DFT (PBE) gives GaAl$_{2}$Sb$_{3}$ in I$\bar{4}$m2 (+0.5% [001] uniaxial strain) a computed smallest direct gap of 0.776 eV.
PET-OMat-S (machine-learned potential) predicts that ordered Ta$_{0.5}$Nb$_{0.5}$Ru in P4/mmm (remark: without LO-TO splitting) has a highest zone-center phonon frequency of 195 cm⁻¹.
mBJ predicts that ordered Ga$_{0.5}$Al$_{1.5}$S$_{3}$ in Cm (remark: doubtful) has a hole mass (harmonic mean over directions) of 0.746 m_e.
HSE06@PBE predicts that anti-CdCl2-type dicesium oxide (-1.2% (0001) biaxial strain) has a computed band gap of 2.35 eV. In experiments on Cs2O (R-3m), the band gap is 2.0 eV (n-type).
DFT (PBEsol) gives Rb$_{2}$CaHfSe$_{4}$ in C2/m (+1.2% [100] uniaxial strain) an energy relative to the unstrained cell of 0.695 meV/atom and a uniaxial stress, positive in tension of 0.690 GPa.
r²SCAN+D3(BJ)-ATM gives spinel Y2CdS4 in Fd-3m (at 0.5 GPa) a hole mass (harmonic mean over directions) of 0.560 m_e.
DFT-LDA predicts that an isolated sheet of molybdenum(IV) telluride (MoTe$_{2}$) (in-plane ε$_{xx}$ = ε$_{yy}$ = -1%) has an ionization potential of 5.11 eV.
r2SCAN meta-GGA predicts that YBi$_{3}$Cr$_{4}$O$_{14}$ in R$\bar{3}$m has a net magnetic moment of 0.36 μB per atom.
DFT (PBE) gives Ta$_{5}$CAs$_{4}$ in R$\bar{3}$m (at 3 gigapascals) a density of states within about 0.2 eV of the Fermi level of 0.659 states/eV per atom.
DFT (PBEsol) predicts that BaPbTi$_{2}$O$_{6}$ in P4/mmm (remark: doubtful) has a mean electron effective mass of 0.63 electron masses.
PET-MAD-S 1.6 (machine-learned potential) gives Co3S4 in Fd-3m (+0.8% uniaxial strain along [001]) an energy relative to the unstrained cell of 0.580 meV/atom and a uniaxial stress, positive in tension of 1.563 GPa.
HSE06 hybrid DFT predicts that Ge$_{6}$SSe$_{3}$Te$_{2}$ in C2/m has a computed smallest direct gap of 0.261 eV.
DFT-LDA predicts that ordered GeSe$_{0.8}$Te$_{0.2}$ in C2/m (at 1.5 gigapascals) has a volume of 22.0 Å³ per atom.
AM05 gives AgMg in R$\bar{3}$m a volume of 18.4 Å³ per atom. Experiment gives AgMg (Pm-3m) a volume of 17.64 Å³/atom (diffraction).
DFT (PBEsol) predicts that ordered NiGe$_{0.5}$Si$_{0.5}$ in Pmm2 (+1.6% [001] uniaxial strain) has a lattice constant a of 3.172 Å, a lattice constant b of 3.172 Å, a lattice constant c of 4.830 Å, a density of 7.455 g/cm³, a mean distance to the nearest neighbour of 2.372 Å and a shortest distance from Ni to its first shell of neighbours of 2.342 Å.
DFT (PBE) predicts that an isolated sheet of TaWS$_{4}$ has a work function of 5.81 eV.
DFT (PBE) predicts that Ba$_{3}$TaSn$_{2}$O$_{9}$ in P4/mmm has a volume of 15.0 Å³ per atom.
rev-vdW-DF2 gives germanium carbide (GeC) in P$\bar{6}$m2 a density of states within about 0.2 eV of the Fermi level of 0.390 states/eV per atom, a mean Fermi velocity of 9.704 10⁵ m/s and an energy relative to the P63/mmc structure of 678.5 meV/atom.
PET-OMat-S (machine-learned potential) gives InGaPAs in R3m (+0.5% (0001) biaxial strain) (remark: without LO-TO splitting) a highest zone-center phonon frequency of 325 cm⁻¹.
DFT (PBEsol) predicts that AgAlS2 in P3m1 (+2% uniaxial strain along [1-100]) (remark: without LO-TO splitting) has a highest zone-center phonon frequency of 439 cm⁻¹.
DFT (PBEsol) predicts that layered Li2MnO3 in C2/m (remark: not the ground state) has a largest spin moment on one atom of 2.412 μB. Experiment gives Li2MnO3 (C2/m) an ordered moment of 2.296 μB (single crystal, for Mn, 10 K, single-crystal neutron diffraction).
PBE0 gives wurtzite cadmium(II) selenide a computed band gap of 1.92 eV. Measurements on it find a band gap of 1.8 eV (295 K).
WC gives CuAu-ordered Ga$_{0.5}$Al$_{0.5}$N in P$\bar{4}$m2 a computed smallest direct gap of 2.772 eV.
DFT (PBE) gives hexagonal zinc monoselenide (+0.75% (0001) biaxial strain) a computed band gap of 1.23 eV. Measurements on unstrained ZnSe (wurtzite, P63mc) find a band gap of 2.79 eV (300 K, direct).